With DFT (LDA), we obtain for a sheet of r-BN (R3m) (3 layers) a calculated minimum vertical band gap of 4.273 eV. Experimentally, BN (hexagonal (layered), P63/mmc) has a smallest direct gap of 6.42 eV (film, 300 K, photocurrent excitation spectroscopy).